We ran MACE-MPA-0+D3(BJ) (machine-learned potential) on lanthanum lutetium oxide in P-3m1 and found that its volume per atom is 14 Å³ per atom.
We ran LDA on PbZrNAs in P3m1 and found that its volume per atom is 21 Å³ per atom.
When zinc-blende GeC in F-43m is calculated with r2SCAN, the volume per atom is 12 Å³ per atom.
When niobium phosphide in P63/mmc (from an initial WZ structure) is calculated with PBEsol, the volume per atom is 19 Å³ per atom.
Measurements on TeO2 (P212121) find a volume of 15.23 Å³/atom (diffraction). We ran SevenNet-l3i5 (machine-learned potential) on γ-TeO2 in P212121 and found that its volume per atom is 17 Å³ per atom.
When ScGaAl2O6 in R3 is calculated with PBEsol, the volume per atom is 10 Å³ per atom.
When GeHfN8Si4 in R3m ((10-10)-plane biaxial strain: -2%) is calculated with LDA, the volume per atom is 9 Å³ per atom.
When Sc2GaN3 in P-3m1 (-1.2% biaxial strain in the (0001) plane) is calculated with LAK, the volume per atom is 11 Å³ per atom.